Calculated properties

crystal	symmetry	system	functional	remark	result	lab value
HgZn₃Se₂Te₂	P3m1	Bi(Se) center (next to 4 Zn), sublattice concentration 1/8	r2SCAN meta-GGA	-	lattice parameter a 4.241 Å; cell length c 14.22 Å; average nearest-neighbor distance at the 4-coordinate dopant site 2.639 Å; ΔV_atom/V_atom 1.642 %	-
Bi₂S₃O₁₂	C2/c	-	HSE06 hybrid DFT	-	lattice parameter a 17.53 Å; b-axis length 6.838 Å; cell length c 8.734 Å; lattice angle β of the conventional cell 102.2 deg	a = 17.338, b = 6.778, c = 8.31 Å (X-ray powder diffraction, on the paper's own axes)
MgZn7S5Se3	P3m1	-	r2SCAN meta-GGA	-	lattice parameter a 3.900 Å; cell length c 25.63 Å	-
MgTeMoO₆	-	Ta(Mo) center in a sheet, sublattice concentration 1/4	r2SCAN meta-GGA	-	lattice parameter a 4.996 Å; b-axis length 5.236 Å; distance between the outermost atomic planes 7.677 Å; average nearest-neighbor distance at the 4-coordinate dopant site 1.872 Å; per-atom area change ΔA/A0 -1.403 %	-
MnPd₁₄Ga	P4/mmm	-	r2SCAN meta-GGA	-	lattice parameter a 5.524 Å; cell length c 7.776 Å	-
PtCoO2	R-3m	Te substituting for Co, 1 in 7	r2SCAN meta-GGA	-	lattice parameter a 2.891 Å; cell length c 18.02 Å; average nearest-neighbor distance at the 6-coordinate dopant site 2.127 Å; ΔV_atom/V_atom 6.315 %	-
Ba₂MnTe₃	Pnma	Br(Te) center (site 3 of 3), sublattice concentration 1/24	r2SCAN meta-GGA	not the ground state	lattice parameter a 9.799 Å; b-axis length 4.761 Å; cell length c 19.05 Å; mean nearest-neighbor distance dNN of the dopant site 2.666 Å; ΔV_atom/V_atom -0.653 %	-
Co₂Cu₂Al	R-3m	Pb(Al) center, sublattice concentration 1/7	r2SCAN meta-GGA	doubtful: the cells may be in different spin or electronic states, so their differences needn't come from the stated change	lattice parameter a 2.625 Å; cell length c 30.35 Å; average nearest-neighbor distance at the 12-coordinate dopant site 2.664 Å; ΔV_atom/V_atom 7.171 %	-
BaSc₂Se₄O₁₂	P-1	-	HSE06 hybrid DFT	-	lattice parameter a 5.359 Å; b-axis length 7.238 Å; cell length c 7.971 Å	-
pyrite-type GeN2	Pa-3	Mg substituting for Ge, 12.5% Mg	r2SCAN meta-GGA	-	lattice parameter a 4.717 Å; average nearest-neighbor distance at the 6-coordinate dopant site 2.106 Å; ΔV_atom/V_atom 2.161 %	-
MnFe₂PdNi₂	-	(110) thin film, approximately 7 Å thick, indexed in the unit cell of the ordered structure	DFT (PBEsol)	-	lattice parameter a 3.689 Å; b-axis length 10.49 Å; average distance from each atom to its closest neighbor 2.433 Å; distance between the outermost atomic planes 5.965 Å	-
Ti₂Sn	I4/mmm	-	r2SCAN meta-GGA	-	lattice parameter a 3.471 Å; cell length c 9.078 Å	-
Hf₄Ti₃N₇	R3m	O(N) center (site 7 of 7), with 4.76% oxygen	r2SCAN meta-GGA	-	lattice parameter a 3.128 Å; cell length c 53.35 Å; average nearest-neighbor distance at the 6-coordinate dopant site 2.305 Å; ΔV_atom/V_atom 0.189 %	-
K2CuNbS4	Fddd	-	r2SCAN meta-GGA	-	lattice parameter a 5.544 Å; b-axis length 13.19 Å; cell length c 23.22 Å	a = 5.585, b = 13.132, c = 23.126 Å (diffraction, on the paper's own axes)
B7N5P2	R3m	Si substituting for P (site 2 of 2), 12.5% Si	r2SCAN meta-GGA	doubtful: the k-mesh, or the interpolation on it, may be too coarse	lattice parameter a 2.720 Å; cell length c 48.45 Å; average nearest-neighbor distance at the 4-coordinate dopant site 1.912 Å; ΔV_atom/V_atom -0.495 %	-
Pt2NiZn	P4/mmm	-	r2SCAN meta-GGA	-	lattice parameter a 3.920 Å; cell length c 3.520 Å	-